Computed values

CrB-type SrSi
functional: DFT (LDA)
cell volume per atom: 26.0 Å³/atom
measured: volume = 27.64 Å³/atom (diffraction)